Simulation summary

1. ScBe2C2 (P-3m1): r²SCAN ΔEf -0.34 eV per atom
2. rhombohedral V3B4C (#166): GGA-PBE ΔEf -0.65 eV per atom
3. monoclinic AgHgSbTe3 (#9): r2SCAN+rVV10 ΔEf -0.04 eV per atom
4. rhombohedral Li6YSb3 (#166): r2SCAN+rVV10 ΔEf -0.87 eV per atom
5. hexagonal Ho3Ta2B10 (#191): GGA-PBE ΔEf -0.73 eV per atom
6. orthorhombic CsBiTa2O7 (#25): r²SCAN ΔEf -2.60 eV per atom
7. monoclinic Sr3Lu8O15 (#8): HSE ΔEf -3.42 eV per atom
8. tetragonal RbMnSe2 (#119): r²SCAN ΔEf -0.98 eV per atom
9. rhombohedral LaGdO3 (#161): r²SCAN ΔEf -3.66 eV per atom
10. CsRbTc2Br6 (Fm-3m): r²SCAN ΔEf -0.98 eV per atom
11. orthorhombic LiCaN (#62): r²SCAN ΔEf -0.78 eV per atom; vs experiment: formation enthalpy -217 kJ/mol (powder, high-temperature oxide melt drop solution calorimetry)
12. delta-TiH2 (Fm-3m): r²SCAN ΔEf -0.54 eV per atom; vs experiment: formation enthalpy -144 kJ/mol (cubic, 298 K)